Simulation summary

| Compound | Symmetry | Theory | Volume [Å³ per atom] | lab value |
|---|---|---|---|---|
| CaCo2P2 | I4/mmm, #139 | DFT-PBEsol | 13.6 | - |
| monoclinic hafnia | P2_1/c, #14 | DFT-PBE | 11.6 | volume = 11.53 Å³/atom (diffraction) |
| ordered Hf0.5Ti0.5Cl4 | P2, #3 | PET-MAD-S 1.6+D3(BJ) (machine-learned potential) | 26.0 | - |
| 4H-silicon carbide | P6_3mc, #186 | PET-OMAD-S+D3(BJ) (machine-learned potential) | 10.2 | SiC (R3m): volume = 10.33 Å³/atom (diffraction) |